Calculations on Hf1 S1 Se1 (P3m1) (ε_biax = -3% in the (0001) plane) with DFT-LDA (remark: doubtful: the gap is so narrow that the bands may be crossed or inverted) yield a calculated band gap of 0.12 eV.
Calculations on N6 P1 Ta1 Zn4 (Cm) with hybrid DFT (HSE06) yield a calculated band gap of 3.64 eV.
With AM05, we obtain for fluorite-type LuH2 (Fm-3m) (shear strain of +4.5% between the [001] and [110] directions) a calculated band gap of 0.00 eV. Experiment gives unstrained LuH2 (cubic fluorite, Fm-3m) a band gap of 0 eV (metallic, no gap).
With hybrid DFT (HSE06), we obtain for O3 Sr1 Zr1 (Imma) a calculated band gap of 5.16 eV.